Calculated properties

When a (11-20) slab of Ti4C3N [R-3m, #166] (4.6 Å film) is calculated with DFT (PBE), the WF is 3.9 eV. We ran WC on a (110) slab of Fe2CoNi [P4/mmm, #123] (8.1 Å film) and found that its electronic density of states near the Fermi level (within about 0.2 eV) is 0.754 states/eV per atom, its spin polarization P close to the Fermi level is -63.54 % and its maximum local spin moment is 2.983 μB. We ran SevenNet-l3i5 (machine-learned potential) on a neutral vacant oxygen site (VO) (site 3 of 5) in MgZn4O5 [R3m, #160] (30-atom cell, from the pure elements) and found that its E_f is 4.5 eV. When a tellurium dopant on an arsenic site (TeAs) (next to 1 Ga and 3 In) in InGaAsSb [R3m, #160] (12.5% Te) is calculated with DFT (PBE), the unit-cell edge length a is 4.429 Å, the lattice parameter c is 43.31 Å, the average bond length at the dopant site (4 nearest neighbors) is 2.882 Å and the ΔV/V (per-atom volumes) is 2.378 %. When Cr2MoS6 [C2/m, #12] is calculated with PBE+D3(BJ), the unit-cell edge length a is 12.53 Å, the b is 3.200 Å, the lattice parameter c is 7.612 Å, the theoretical density is 4.483 g/cm³, the mean distance to the closest neighbouring atom is 2.271 Å and the β angle of the conventional unit cell is 107.7 deg. We ran DFT (PBE) on the (11-20) surface of Mg2CdZn2S5 [R3m] (5.9 Å film) (remark: doubtful: it includes the strain energy of another functional's geometry) and found that its surface energy is 0.4 J m⁻². We ran DFT (r2SCAN) on a neutral tin-on-calcium antisite (SnCa) in Ca2SnGe2 [P4/mbm, #127] (30-atom cell, from the pure elements) and found that its E_f is 2.6 eV. When a (010) slab of TaVO5 [P21/m, #11] (5.6 Å film) is calculated with DFT (PBEsol), the electron affinity is 4.9 eV. When GeSi7 [P-43m, #215] is calculated with hybrid DFT (HSE06), the computed widest DOS gap near the Fermi level EF is 0.974 eV and the computed energy separation between the highest filled and lowest empty states is 0.974 eV. We ran DFT (PBE) on rocksalt magnesia and found that its mean atomic volume is 10 A^3/atom. Experimentally, it has a volume of 9.35 Å³/atom (300 K, diffraction). We ran r2SCAN+D3(BJ)-ATM on an indium dopant on a silicon site (InSi) in 3C-carborundum (1 in 27) (remark: doubtful) and found that its total spin magnetic moment of the cell is 1 μB. We ran DFT (PBE) on Ta2O5 [Pmmn] and found that its mean atomic volume is 14 A^3/atom. As measured, Ta2O5 (Pmmm) has a volume of 12.73 Å³/atom (diffraction).